Simulation summary

According to PBE, Cu3CSe (Amm2) (+0.8% uniaxial strain along [010]) has a computed bandgap of 0.00 eV.
According to PBE0@PBE, orthorhombic Pb2LaNbO6 (Pmm2, #25) has a computed bandgap of 3.49 eV.
At the r2SCAN+rVV10 level, SnCdO2 (P4mm) (on the lattice of SnZnO2) shows a computed bandgap of 0.57 eV.
According to r2SCAN, NaAg2PS4 (P-421m) has a computed bandgap of 1.83 eV.
According to HSEsol, monoclinic ordered InP0.2As0.8 (Cm, #8) (-4.5% equibiaxial strain in (001), other strain components zero) has a computed bandgap of 0.86 eV.
At the HSE06 level, B2PN (P-4m2) shows a computed bandgap of 1.36 eV.
At the PW91 level, cubic Ba4Bi3 (I-43d, #220) (+1.5% equibiaxial strain in (111), other strain components zero) shows a computed bandgap of 0.00 eV.
At the PBE0 level, monoclinic Sr2ScTaO6 (C2/c, #15) shows a computed bandgap of 5.80 eV.
At the PBEsol level, a sheet of ZrSn2S6 (+0.5% biaxial strain in its plane) shows a computed bandgap of 0.88 eV.
At the revPBE level, orthorhombic PtPdGeSi (Pmc2_1, #26) (+1.6% [001] uniaxial strain, lateral dimensions fixed) shows a computed bandgap of 0.00 eV.
According to PBEsol+D3(BJ), trigonal CdZn2Sb2 (P-3m1, #164) has a computed bandgap of 0.00 eV.
According to r2SCAN, trigonal ordered Ge0.25Si0.75 (P3m1, #156) (+1.6% uniaxial strain parallel to [0001]) has a computed bandgap of 0.63 eV.
According to PBEsol, tetragonal Au (I4/mmm, #139) has a computed bandgap of 0.00 eV. In experiments on Au (Fm-3m), the band gap is 0 eV (a metal, no gap).
At the LAK level, CsBaClBr2 (P4/mmm) (on the lattice of CsPbClBr2) shows a computed bandgap of 4.86 eV.
According to PBEsol, rhombohedral La2BiFeO6 (R-3, #148) has a computed bandgap of 0.00 eV.
According to mBJ, orthorhombic tridymite (SiO2) (C222_1, #20) (biaxial ε_∥ = +1.5%, (001) plane) has a computed bandgap of 8.83 eV. Experiment gives unstrained SiO2 (phase not stated) a band gap of 8.6 eV.
At the B3LYP level, trigonal HfTiSi2C4 (P3m1, #156) (biaxial ε_∥ = +3%, (0001) plane) shows a computed bandgap of 2.45 eV.
At the HSE06@PBE level, rhombohedral BAlP2 (R3m, #160) shows a computed bandgap of 1.18 eV.
According to GW (G0W0 from PBE), trigonal TiSnS4 (P-3m1, #164) (biaxial ε_∥ = -1.6%, (0001) plane) has a computed bandgap of 1.03 eV.
According to PBEsol, rhombohedral ordered Si0.5Ge0.5 (R3m, #160) (biaxial ε_∥ = +0.5%, (0001) plane) has a computed bandgap of 0.35 eV. In the lab, Si0.5Ge0.5 (alloy, amorphous) shows an optical gap of 1.45 eV (film, hydrogenated a-Si,Ge:H, about 50 at.% Ge, glow discharge, Tauc plot).
At the PBEsol level, tetragonal ZrGeO4 (P-4m2, #115) shows a computed bandgap of 0.94 eV.
At the PBE0 level, baddeleyite-type TiO2 shows a computed bandgap of 4.48 eV. Experiment gives TiO2 (anatase, I41/amd) a band gap of 3.2 eV.
According to PBE, In3Ga5N4As4 (P3m1) (+0.75% uniaxial strain along [1-100]) has a computed bandgap of 0.00 eV.
According to PBE0, trigonal In2AlAsSb2 (P3m1, #156) has a computed bandgap of 0.00 eV.
At the PBEsol level, rhombohedral GaAl3P3As (R3m, #160) (+1.2% uniaxial strain parallel to [0001]) shows a computed bandgap of 1.15 eV.
At the BLYP level, 4H-Ge (+3% equibiaxial strain in (0001), other strain components zero) shows a computed bandgap of 0.00 eV.
According to PBE+D3(BJ), TiSSe (C2/m) (on the lattice of HfSSe) has a computed bandgap of 0.00 eV.
At the r2SCAN level, monoclinic ordered PtSi0.75Ge0.25 (Pm, #6) (biaxial ε_∥ = -1.5%, (001) plane) shows a computed bandgap of 0.00 eV.
At the HSE06 level, orthorhombic CsSrBr3 (Pnma, #62) shows a computed bandgap of 5.91 eV.
According to PBEsol, monoclinic In2GaPAs2 (Cm, #8) (+2% equibiaxial strain in (001), other strain components zero) (remark: doubtful: the gap is so narrow that the bands may be crossed or inverted) has a computed bandgap of 0.02 eV.
At the r2SCAN+D3(BJ) level, cubic ordered Al0.75Ga0.25Bi (P-43m, #215) (biaxial ε_∥ = +1%, (001) plane) shows a computed bandgap of 0.00 eV.
According to HSE03, hexagonal GaAgO2 (P6_3/mmc, #194) (constrained to the ScAgO2 lattice) has a computed bandgap of 1.29 eV. When unstrained GaAgO2 (3-layer polytype, R-3m) is measured, the band gap is 2.5 eV (powder, diffuse reflectance).